* CuAuSe4 in P21/m: r2SCAN meta-GGA (remark: without LO-TO splitting) highest zone-center phonon 244 cm-1
* Bi8GaB23S48 in P1: r2SCAN+rVV10 (remark: without LO-TO splitting) highest zone-center phonon 984 cm-1
* Ra2SrCl6 in P-3m1: r2SCAN+rVV10 (remark: without LO-TO splitting) highest zone-center phonon 196 cm-1
* LiMgF3 in R-3: DFT (PBEsol) (remark: without LO-TO splitting) highest zone-center phonon 468 cm-1
* Rb2HfF6 in P-3m1: r2SCAN meta-GGA (remark: without LO-TO splitting) highest zone-center phonon 589 cm-1
* CsLuO2 in R32: r2SCAN meta-GGA (remark: without LO-TO splitting) highest zone-center phonon 733 cm-1
* silver(I) bromide (AgBr) in P6_3/mmc: r2SCAN meta-GGA (remark: without LO-TO splitting) highest zone-center phonon 128 cm-1 [experiment: AgBr (Fm-3m): highest zone-centre phonon 79 cm⁻¹ (290 K, far-infrared reflection)]
* PbBi2Se4 in R-3m: r2SCAN+rVV10 (remark: without LO-TO splitting) highest zone-center phonon 178 cm-1
* RaIF in P4/nmm: r2SCAN+rVV10 (remark: without LO-TO splitting) highest zone-center phonon 239 cm-1
* CaBeBr4 in Cmcm: r2SCAN meta-GGA (remark: without LO-TO splitting) highest zone-center phonon 586 cm-1
* TlScOF2 in P4/mmm: r2SCAN meta-GGA (remark: without LO-TO splitting) highest zone-center phonon 395 cm-1
* LiSc2H3O2 in R3m: r2SCAN meta-GGA (remark: without LO-TO splitting) highest zone-center phonon 1418 cm-1
* ordered Cs0.5Rb0.5CdF3 in P4/mmm: r2SCAN+rVV10 (remark: without LO-TO splitting) highest zone-center phonon 452 cm-1
* ordered Cs2W1.5Mo1.5O10 in C2: r2SCAN meta-GGA (remark: without LO-TO splitting) highest zone-center phonon 988 cm-1
* AgScS2 in Fd-3m: HSE06 hybrid DFT (remark: without LO-TO splitting) highest zone-center phonon 309 cm-1
* LuAsO4 in I41/amd: r2SCAN meta-GGA (remark: without LO-TO splitting) highest zone-center phonon 895 cm-1 [experiment: highest zone-centre phonon 905 cm⁻¹ (polarised Raman)]
* Ca3Ta4O12F2 in R-3m: HSE06 hybrid DFT (remark: without LO-TO splitting) highest zone-center phonon 923 cm-1
* Ac2CdSe4 in Fd-3m: r2SCAN+rVV10 (remark: without LO-TO splitting) highest zone-center phonon 183 cm-1
* Y2AsO3F3 in P-1: r2SCAN+D4 (remark: without LO-TO splitting) highest zone-center phonon 763 cm-1
* ThHgAsP in P3m1: HSE06 hybrid DFT (remark: without LO-TO splitting) highest zone-center phonon 313 cm-1
* Mo4O11Br2 in C2: r2SCAN+rVV10 (remark: without LO-TO splitting) highest zone-center phonon 946 cm-1
* cadmium hexacyanoosmate(II) (Cd2Os(CN)6) in P-31m: r2SCAN+rVV10 (remark: without LO-TO splitting) highest zone-center phonon 2170 cm-1
* ordered LiI0.5Br0.5 in P4mm: r2SCAN+D4 (remark: without LO-TO splitting) highest zone-center phonon 299 cm-1
* LiCN2H in R3: r2SCAN meta-GGA (remark: without LO-TO splitting) highest zone-center phonon 3441 cm-1
* BeSiF6 in R-3: r2SCAN+rVV10 (remark: without LO-TO splitting) highest zone-center phonon 746 cm-1
* PbCl2 in Fm-3m: r2SCAN meta-GGA (remark: without LO-TO splitting) highest zone-center phonon 178 cm-1
* NaMgSeCl in Pmc2_1: r2SCAN meta-GGA (remark: without LO-TO splitting) highest zone-center phonon 316 cm-1
* MgHfF6 in R-3: r2SCAN+rVV10 (remark: without LO-TO splitting) highest zone-center phonon 645 cm-1
* copper(I) tetracyanoborate (CuBC4N4) in P-43m: r2SCAN meta-GGA (remark: without LO-TO splitting) highest zone-center phonon 2315 cm-1
* KF3 in I4/mcm: r2SCAN+rVV10 (remark: without LO-TO splitting) highest zone-center phonon 503 cm-1
* potassium tetracyanopalladate(II) (K2Pd(CN)4) in C2/m: HSE06 hybrid DFT (remark: without LO-TO splitting) highest zone-center phonon 2264 cm-1
* TiRuTe in F-43m: DFT (PBEsol) (remark: without LO-TO splitting) highest zone-center phonon 236 cm-1